DFT results

r²SCAN run on NbSSe, freestanding sheet, uniaxial ΔL/L_0 = +1.5% along the in-plane direction orthogonal to a shortest lattice vector (remark: doubtful) finished: vacuum work function = 5.82 eV
GFN1-xTB (tight binding) run on Ru, (0001) in-plane biaxial strain of -0.5% finished: mean atomic volume = 13.9 Å³/atom; vs experimental value: unstrained Ru (P63/mmc): volume 13.55 Å³/atom (diffraction)
PBE+rVV10L run on ordered Sc0.8Al0.2N (#139) (remark: doubtful: it includes the strain energy of another functional's geometry) finished: heat of formation = -1.80 eV per atom
r²SCAN run on Zn4InScO7 (#194) finished: theoretical E_gap = 1.78 eV
mBJ run on Sn2GeSe6 (#12), (001) in-plane biaxial strain of +2.4% finished: theoretical lowest direct bandgap = 0.634 eV
PBE run on Ir2PtNiSi4 (#6) finished: lattice parameter along the a axis = 5.370 Å, b lattice parameter = 3.520 Å, lattice parameter c = 6.049 Å, calculated density = 10.90 g/cc, mean NN distance = 2.397 Å, β (conventional cell) = 90.39 degrees
PET-OMat-S (machine-learned potential) run on Hf3VWC5 (#160) finished: C44 = 202.7 GPa, Voigt-Reuss-Hill Poisson ratio ν_VRH = 0.223, polycrystalline longitudinal sound velocity = 6.439 km/s, polycrystalline transverse sound velocity = 3.844 km/s, elastic-constant Debye temperature T_D = 564.1 K
Stillinger-Weber (force field) run on Hg5Se2Te3 (Cm) finished: compression modulus = 45 GPa
PBEsol run on RuNiGeSi (#31) finished: mean atomic volume = 13.2 Å³/atom
revPBE+SOC run on PtWSi (#189), 3 GPa finished: electronic density of states near the Fermi level (within about 0.2 eV) = 0.520 states/eV per atom
PBEsol run on L10 NiFe finished: electronic density of states near the Fermi level (within about 0.4 eV) = 0.803 states/eV per atom, degree of spin polarisation around E_F = -27.88 %, maximum site-projected spin moment = 2.535 μB, E − E(R-3m ordering) = -65.91 meV/atom; vs experimental value: Fe0.5Ni0.5 (alloy, Fm-3m): ordered moment 2.54 μB (single crystal, for Fe, 300 K, disordered, neutron scattering)
PET-MAD-S 1.6 (machine-learned potential) run on TiVSi2 (Cmmm) finished: Voigt–Reuss–Hill shear modulus = 65.51 GPa, polycrystalline Young's modulus (Hill) = 171.0 GPa, Voigt-Reuss-Hill Poisson ratio ν_VRH = 0.305, polycrystalline longitudinal sound velocity = 7.022 km/s, polycrystalline transverse sound velocity = 3.719 km/s, elastic-constant Debye temperature T_D = 518.7 K
SevenNet-0 (machine-learned potential) run on W3MoGeSi7 (#107), (110) in-plane biaxial strain of +1.5% finished: mean atomic volume = 14.0 Å³/atom
PET-OMat-S (machine-learned potential) run on cubic RuTe2, (001) in-plane biaxial strain of +3% finished: strain energy per atom = 30.51 meV/atom, avg. in-plane stress (+ = tension) = 6.829 GPa
LDA run on CdGaAlSe4 (#82) finished: heat of formation = -0.69 eV per atom
r²SCAN run on InGaPSb (#160) finished: mean atomic volume = 27.2 Å³/atom
PBE+D3(BJ) run on ordered ReS1.25Se0.75 (#156) finished: mean atomic volume = 17.6 Å³/atom
PBE run on TiMoN2 (#156) finished: electronic density of states near the Fermi level (within about 0.4 eV) = 0.480 states/eV per atom, degree of spin polarisation around E_F = 4.51 %, maximum site-projected spin moment = 0.367 μB, E − E(P63/mmc ordering) = -5.018 meV/atom
PET-OMAD-S (machine-learned potential) run on ordered AlAs0.5Sb0.5 (#160), +6.75% [1-100]/[0001] shear strain finished: lowest optical phonon frequency at Γ (imaginary shown as negative) = 54.64 cm-1
PBE run on Cu7Zn (#10) finished: calculated density = 8.642 g/cc, mean NN distance = 2.570 Å, lattice parameter along the a axis = 4.466 Å, b lattice parameter = 2.602 Å, lattice parameter c = 8.572 Å, β (conventional cell) = 100.2 degrees
PBE run on SrMnPt (#26) finished: maximum site-projected spin moment = 3.970 μB
GLLB-SC run on MoS2, sheet, -0.8% uniaxial strain in its plane, at right angles to a shortest lattice vector finished: theoretical E_gap = 2.50 eV
PBE run on CsH2PO4 (#11), (001) in-plane biaxial strain of +0.75% finished: mean atomic volume = 15.5 Å³/atom; vs experimental value: unstrained CsH2PO4 (P21/m): volume 14.67 Å³/atom (diffraction)
PBE run on NbTa5IrPt (Pmm2) finished: electronic density of states near the Fermi level (within about 0.2 eV) = 0.731 states/eV per atom
PET-OMAD-S (machine-learned potential) run on ordered Mg0.25Cd0.75O (#156), uniaxial [0001] strain of +1% finished: strain energy per atom = 0.334 meV/atom, σ (uniaxial, tension positive) = 0.740 GPa
PBE+U run on EuLaB12 (P4/mmm) finished: lattice parameter along the a axis = 4.165 Å, lattice parameter c = 8.335 Å
r²SCAN run on Sc5In2N7 (#71), ordered, space group Immm, 29% unlike pairs finished: theoretical lowest direct bandgap = 1.077 eV
PET-OMAD-S+D3(BJ) (machine-learned potential) run on rutile MgF2 (#136), (001) in-plane biaxial strain of -1.2% finished: strain energy per atom = 1.896 meV/atom, avg. in-plane stress (+ = tension) = -2.392 GPa
PET-OMAD-S (machine-learned potential) run on Al2B3N4P (Cm) finished: Voigt–Reuss–Hill shear modulus = 105.4 GPa, polycrystalline Young's modulus (Hill) = 272.4 GPa
PET-OMat-S (machine-learned potential) run on cobalt pentlandite (Co9S8), uniaxial [001] strain of -2% finished: strain energy per atom = 2.487 meV/atom, σ (uniaxial, tension positive) = -3.103 GPa
MACE-MPA-0 (machine-learned potential) run on SnO2 (#137) finished: mean atomic volume = 11.8 Å³/atom; vs experimental value: SnO2 (P42/mnm): volume 11.97 Å³/atom (diffraction)
PBEsol run on Ba2Co2OS2F2 (#139) finished: electronic density of states near the Fermi level (within about 0.2 eV) = 0.453 states/eV per atom, degree of spin polarisation around E_F = -52.52 %, maximum site-projected spin moment = 2.224 μB